Calculations on ZnSiSbAs (space group I212121) with PBE0 yield a calculated band gap of 1.63 eV.
With HSE06, we obtain for CuMgKSe2 (space group P2/c) a calculated band gap of 3.27 eV.
Calculations on V3BaO8 (space group P21/m) with HSE06 yield a calculated band gap of 2.77 eV.
Calculations on Nb2Ti (space group P63/mmc) with HSE06 yield a calculated band gap of 0.00 eV.
Calculations on ZrGeO4 (space group I41/a) (-1% biaxial strain in the (001) plane) with TM yield a calculated band gap of 4.19 eV.
With HSE06, we obtain for Co2PtPd (space group P4/mmm) (no spin) a calculated band gap of 0.00 eV.
Calculations on Nb2Zr2Ge3 (space group C2/m) with HISS yield a calculated band gap of 0.00 eV.
With HSE06, we obtain for Sn2Pd3Ni5Sr4Ge6 (space group Fmm2) (on the lattice of Sr4Pd3Au5Sn2Ge6) a calculated band gap of 0.00 eV.
With HSE06, we obtain for Pb6STe5 (space group C2/m) (+2% biaxial strain in the (010) plane) a calculated band gap of 0.96 eV.
Calculations on Zr5Ga2C3 (space group R-3m) with TM yield a calculated band gap of 0.00 eV.
Calculations on La5Se4S (space group I4/mmm) with HSE06 yield a calculated band gap of 0.00 eV.
Experimentally, unstrained CdF2 (Fm-3m) has an optical gap of 8.0 eV (reflection spectroscopy). Calculations on CdF2 (space group Pnma) (on the lattice of CaF2) with evGW@r2SCAN yield a calculated band gap of 6.48 eV.
Calculations on NaHS (sodium hydrogen sulfide) (space group P21/m) (on the lattice of NaHSe) with DD-PBE0 yield a calculated band gap of 5.31 eV.
With HSEsol, we obtain for ZrTiSn2Se2 (space group P4mm) (at 4 GPa) a calculated band gap of 0.00 eV.
Experiment gives unstrained YTaO4 (P2/c) a band gap of 5.1 eV (powder, absorption edge and luminescence excitation). With HSE06, we obtain for M'-YTaO4 (space group P2/c) (+3.6% shear strain between [010] and [001]) a calculated band gap of 5.76 eV.
With HSE06, we obtain for Ta2WMoN4 (space group P3m1) a calculated band gap of 0.00 eV.